First-principles data

Ga2S2Te (space group I41md) was studied in HSE06@PBE, where its theoretical widest gap near the Fermi level equals 2.976 eV and its theoretical gap between filled and empty levels equals 2.976 eV.
Within r2SCAN meta-GGA, ordered Si2.5Ge0.5N4 (space group Cc) is found to have a theoretical widest gap near the Fermi level of 4.850 eV and a theoretical gap between filled and empty levels of 4.850 eV.
Within HSE06@PBE, a neutral Se antisite on the Te site (Se_Te) (site 2 of 4) in Zn3SeTe2 (space group P3m1) (36-atom supercell) is found to have a theoretical widest gap near the Fermi level of 1.398 eV and a theoretical gap between filled and empty levels of 1.398 eV.
In experiments on Al2SiO5 (Pnnm), the band gap is 9.2 eV (andalusite, 300 K, normal-incidence specular reflectance). Within HSE06@PBE, Al2SiO5 (space group Pnnm) is found to have a theoretical widest gap near the Fermi level of 6.668 eV and a theoretical gap between filled and empty levels of 6.668 eV.
SnSi2Ge3 (space group Cm) was studied in HSEsol, where its theoretical widest gap near the Fermi level equals 0.610 eV and its theoretical gap between filled and empty levels equals 0.610 eV.
In the lab, undoped CaF2 (Fm-3m) shows a band gap of 12.5 eV. A neutral vacancy on the F sublattice (V_F) in CaF2 (space group Fm-3m) (24-atom supercell) was studied in HSE06@PBE, where its theoretical widest gap near the Fermi level equals 6.780 eV, its theoretical gap between filled and empty levels equals 1.308 eV, its net spin moment of the cell equals 1 μB and its largest spin moment on one atom equals 0.028 μB.
ordered Mg0.25Zn0.75F2 (space group Immm) was studied in r²SCAN+D4, where its theoretical widest gap near the Fermi level equals 4.897 eV and its theoretical gap between filled and empty levels equals 4.897 eV.
Within TPSS, a neutral Ge-on-Si antisite in SiGe5 (space group I-4m2) (30-atom cell) is found to have a theoretical widest gap near the Fermi level of 0.381 eV and a theoretical gap between filled and empty levels of 0.381 eV.
Experimentally, undoped TiBaO3 (tetragonal, P4mm) has a band gap of 3.2 eV. Ni incorporated on the Ti sublattice (Ni_Ti) in orthorhombic perovskite TiBaO3 (25% Ni-doped, under +1% (001) epitaxial strain) was studied in HSE06 hybrid DFT (remark: doubtful), where its theoretical widest gap near the Fermi level equals 1.408 eV.
Within TPSS, GaInScN3 (space group Imm2) (-2.4% (001) epitaxial strain, {001} in tetragonal indexing) is found to have a theoretical widest gap near the Fermi level of 1.031 eV and a theoretical gap between filled and empty levels of 1.031 eV.
In experiments on Cu3N (Pm-3m), the band gap is 1.75 eV. Within RPBE, Cu3N (space group Pm-3m) is found to have a theoretical widest gap near the Fermi level of 0.508 eV and a theoretical gap between filled and empty levels of 0.508 eV.
Experimentally, HfS1.6Se0.4 (alloy, P-3m1) has a band gap of 1.73 eV (300 K, optical absorption edge). ordered HfS1.6Se0.4 (space group P-3m1) was studied in DFT-LDA, where its theoretical widest gap near the Fermi level equals 0.289 eV and its theoretical gap between filled and empty levels equals 0.289 eV.